Calculated properties

AgGaP<sub>2</sub>Se<sub>5</sub>S [P1] / MACE-MPA-0+D3(BJ) (machine-learned potential) / atomic volume: 22.9 Å3/atom
Nb<sub>2</sub>Co<sub>3</sub>Al [P6<sub>3</sub>/mmc] / MACE-MPA-0 (machine-learned potential) / atomic volume: 13.2 Å3/atom
HfSn<sub>3</sub>S<sub>8</sub> [Cm] / rev-vdW-DF2 / atomic volume: 22.9 Å3/atom
Sn<sub>2</sub>SiGe<sub>3</sub> [I-4m2] / DFT (PBEsol) / atomic volume: 25.9 Å3/atom
Y<sub>2</sub>Au<sub>2</sub>Hg<sub>3</sub> [C2/m] / HSE06 hybrid DFT / atomic volume: 22.8 Å3/atom
Sr<sub>5</sub>MgSn<sub>2</sub>O [Cm] / r2SCAN meta-GGA / atomic volume: 30.4 Å3/atom
Na<sub>2</sub>ZnPH [P2<sub>1</sub>/m] / PET-MAD-S 1.6 (machine-learned potential) / atomic volume: 16.9 Å3/atom
TiS<sub>5</sub> [Cmcm] / r2SCAN+D3(BJ) / atomic volume: 20.1 Å3/atom
Ba<sub>2</sub>IrRhSb<sub>2</sub>F<sub>2</sub> [P-4m2] / PET-MAD-S 1.6 (machine-learned potential) / atomic volume: 22.8 Å3/atom
Bi<sub>5</sub>SbS<sub>3</sub>Te<sub>6</sub> [Cm] / DFT-LDA / atomic volume: 30.3 Å3/atom
Zr3Te2Se [Cmcm] / PET-OMat-S (machine-learned potential) / atomic volume: 22.9 Å3/atom
CsHgBrI<sub>2</sub> [P2<sub>1</sub>/m] / HSE06 hybrid DFT / atomic volume: 51.2 Å3/atom
Cs<sub>2</sub>BaCd<sub>2</sub>S<sub>4</sub> [C2/m] / HSE06 hybrid DFT / atomic volume: 32.8 Å3/atom
BaMgY2O5 [Immm] / r2SCAN meta-GGA / atomic volume: 13.7 Å3/atom
Mg<sub>2</sub>Cd<sub>3</sub>Se<sub>3</sub>Te<sub>2</sub> [R3m] / r2SCAN meta-GGA / atomic volume: 30.4 Å3/atom
Hf<sub>2</sub>ZrTiSe<sub>8</sub> [C2/m] / HSE06+D3 / atomic volume: 25.6 Å3/atom
W2VReTe8 [Imm2] / rev-vdW-DF2 / atomic volume: 25.2 Å3/atom
Zr2CrTi2Mn [Cmcm] / DFT (PBEsol) / atomic volume: 16.1 Å3/atom
Cd<sub>6</sub>Te<sub>5</sub>Se [Cm] / Stillinger-Weber (force field) / atomic volume: 32.9 Å3/atom
CdSnO<sub>3</sub> [R3c] / r2SCAN meta-GGA / atomic volume: 12.4 Å3/atom
rock-salt CrN [Fm-3m] / DFT (PBEsol) (remark: not the ground state) / atomic volume: 8.3 Å3/atom [experiment: volume 8.92 Å³/atom (diffraction)]
Li<sub>2</sub>BeSn [F-43m] / r2SCAN meta-GGA / atomic volume: 14.7 Å3/atom
ScSe<sub>2</sub> [C2/m] / DFT (PBEsol) / atomic volume: 23.1 Å3/atom
SiGe<sub>3</sub>C<sub>6</sub> [Cm] / MACE-MPA-0 (machine-learned potential) / atomic volume: 10.8 Å3/atom